{"compound": "SnGe2O6", "space_group": "#5", "system": "+2% biaxial strain parallel to (010)", "method": "MACE-MPA-0 (machine-learned potential)", "volume per atom [Å³ per atom]": 16}
{"compound": "W", "space_group": "Fm-3m", "method": "LAK", "volume per atom [Å³ per atom]": 17, "expt.": "W (Im-3m): volume = 15.85 Å³/atom (298 K, diffraction)"}
{"compound": "selenium", "space_group": "#221", "method": "PBE+D3(BJ)", "volume per atom [Å³ per atom]": 22, "expt.": "Se (P21/c): volume = 30.28 Å³/atom (diffraction)"}
{"compound": "Ga3AlO6", "space_group": "Cm", "system": "+2% uniaxial strain along [010]", "method": "GGA-PBEsol", "volume per atom [Å³ per atom]": 10}
{"compound": "HfSnW2N4O4", "space_group": "#8", "method": "GGA-PBE", "volume per atom [Å³ per atom]": 14}
{"compound": "RbLiTaNbO6", "space_group": "#160", "method": "MACE-MPA-0+D3(BJ) (machine-learned potential)", "volume per atom [Å³ per atom]": 13}
{"compound": "GaB4As5", "space_group": "#160", "method": "GFN1-xTB (tight binding)", "volume per atom [Å³ per atom]": 15}
{"compound": "LaCo2As2", "space_group": "#139", "system": "+1.5% biaxial strain parallel to (001)", "method": "SevenNet-0 (machine-learned potential)", "volume per atom [Å³ per atom]": 17, "expt.": "unstrained LaCo2As2 (I4/mmm): volume = 17.21 Å³/atom (298 K, diffraction)"}
{"compound": "Ge3Sb2S3Te3", "space_group": "Cm", "method": "GGA-PBEsol", "volume per atom [Å³ per atom]": 26}
{"compound": "Pb2ZrHfO6", "space_group": "#99", "system": "under 7.5 GPa pressure", "method": "SevenNet-l3i5 (machine-learned potential)", "volume per atom [Å³ per atom]": 14}
{"compound": "delafossite silver indium oxide", "space_group": "#166", "system": "-1.2% biaxial strain parallel to (10-10)", "method": "PET-OMAD-S (machine-learned potential)", "volume per atom [Å³ per atom]": 14, "expt.": "unstrained AgInO2 (R-3m): volume = 14.63 Å³/atom (diffraction)"}
{"compound": "ZrPtGe", "space_group": "F-43m", "method": "GGA-PBEsol", "volume per atom [Å³ per atom]": 19, "expt.": "ZrPtGe (Pnma): volume = 16.91 Å³/atom (295 K, diffraction)"}
{"compound": "HfZrTi2O8", "space_group": "C222", "system": "-3% uniaxial strain along [010]", "method": "r²SCAN", "volume per atom [Å³ per atom]": 13}
{"compound": "Heusler Co2MnGe", "method": "PET-OMat-S (machine-learned potential)", "volume per atom [Å³ per atom]": 12}
{"compound": "ScInN2", "space_group": "R-3m", "system": "+1% biaxial strain in the (10-10) plane", "method": "GGA-PBEsol", "volume per atom [Å³ per atom]": 12}
{"compound": "HfSSe", "space_group": "#186", "system": "under 1 GPa pressure", "method": "rev-vdW-DF2", "volume per atom [Å³ per atom]": 23}